Simulation summary

[GGA-PBE] orthorhombic NaLaTi2O6 (sodium lanthanum titanium oxide) (Amm2), under +3.6% shear between [010] and [001] (remark: doubtful): hole eff. mass (directional harmonic avg.) = 1.323 m_e
[LDA] hexagonal ordered Si0.5Sn0.5 (P6_3mc): volume per atom = 25.9 Å³/atom
[GFN1-xTB (tight binding)] SnSi2 (Fm-3m): volume per atom = 21.8 Å³/atom
[LDA] hexagonal Ga1 Se1 Te1 Tl1 (P-6m2): volume per atom = 29.5 Å³/atom
[GGA-PBE] tetragonal TmVO4 (thulium vanadium oxide) (I4_1/amd): volume per atom = 13.4 Å³/atom [expt.: volume 12.66 Å³/atom (diffraction)]
[rev-vdW-DF2] rhombohedral NiBr2 (nickel bromide) (R-3m) (remark: without LO-TO splitting): maximum zone-center phonon frequency (no LO-TO splitting) = 202 cm-1
[GGA-PBE] tetragonal TiMoN (titanium molybdenum nitride) (I-4m2), under biaxial strain of +0.8% in the (001) plane: density of states N(E) averaged over approximately EF ± 0.2 eV = 0.581 states/eV per atom, strain energy Es = 1.976 meV per atom, mean in-plane stress σ∥ (positive = tensile) = 3.283 GPa
[B3LYP] monoclinic B1 N2 Sb1 (C2/m), under biaxial strain of -1.2% in the (100) plane: calculated lowest direct band-gap energy E_dir = 1.798 eV
[GGA-PBEsol] HfSnS4 (P-4m2): volume per atom = 21.0 Å³/atom
[r²SCAN] orthorhombic CaZnF4 (calcium zinc fluoride) (Cmmm) (remark: doubtful: it includes the strain energy of another functional's geometry): heat of formation = -3.36 eV per atom
[GGA-PBEsol] hexagonal AlZn intermetallic (P-6m2) (remark: without LO-TO splitting): maximum zone-center phonon frequency (no LO-TO splitting) = 243 cm-1
[GGA-PBEsol] monoclinic Ge2 Si2 Ti3 V1 (Pm), under biaxial strain of +2.4% in the (010) plane: density of states N(E) averaged over approximately EF ± 0.2 eV = 0.543 states/eV per atom, strain energy Es = 12.25 meV per atom, mean in-plane stress σ∥ (positive = tensile) = 5.476 GPa